DFT results

- InGaNAs (space group R3m), -3% biaxial strain in the (0001) plane: MACE-MPA-0 (machine-learned potential) V/N 18.8 A^3/atom
- Hg2Be2SSe3 (space group P3m1): r2SCAN volumetric mass density 6.467 g cm⁻³, average nearest-neighbor distance 2.325 Å, lattice constant a 3.905 Å, cell parameter along the c axis 13.38 Å, avg. NN distance at the Hg site (4 neighbors) 2.586 Å
- ScCdGaAl (space group Pmmm), using the ScZnGaAl cell parameters: PBEsol lowest ω_opt(Γ) (< 0 if imaginary) 129.8 cm-1
- cubic diamond (C), (110) biaxial strain, ε = -3%: HSE06 calculated band gap 4.90 eV [experiment: unstrained C (diamond, Fd-3m): band gap 5.4 eV (298 K)]
- TaZrC2 (space group Pmmn): r2SCAN formation energy -0.93 eV/atom
- CrSnS2 (space group R-3m): AM05 (remark: not the ground state) calculated band gap 0.00 eV
- ZnGeAs2 (space group R3m): LDA near-Fermi-level density of states (DOS, window half-width ≈ 0.2 eV) 0.168 states/eV per atom, mean Fermi velocity ⟨v_F⟩ 4.735 10⁵ m/s
- Rb2AuF5 (space group P4/mmm): HSE06 (remark: doubtful) m_h* (harmonic average over directions) 1.057 m0
- ordered GaAs0.6Sb0.4 (space group Imm2): PET-MAD-S 1.6 (machine-learned potential) formation energy -0.34 eV/atom
- CsYCdSe3 (space group Cmcm): PBEsol V/N 30.6 A^3/atom [experiment: volume 30.91 Å³/atom (153 K, diffraction)]
- NaAg3HfSe4 (space group P-43m): PBEsol lowest ω_opt(Γ) (< 0 if imaginary) 37.68 cm-1, average high-frequency dielectric constant 5.805, directionally averaged long-wavelength refractive index 2.409, birefringence (n_e − n_o) 0.000
- Rb2HfCl4Br2 (space group I4/m): PBEsol V/N 30.6 A^3/atom
- Cs2AuCuSe2 (space group C2/m): SevenNet-0 (machine-learned potential) lowest ω_opt(Γ) (< 0 if imaginary) 33.99 cm-1
- AgMnO2 (space group C2/m): HSE06 (remark: not the ground state) calculated band gap 1.90 eV [experiment: band gap 1.43 eV (powder, indirect optical transition)]
- WMo2S5Te (space group Cm): r²SCAN+D3(BJ) conduction-band effective mass 0.64 m0
- HfSn2PtS8 (space group C2/m), +1.5% biaxial strain in the (100) plane: PET-OMAD-S (machine-learned potential) V/N 22.4 A^3/atom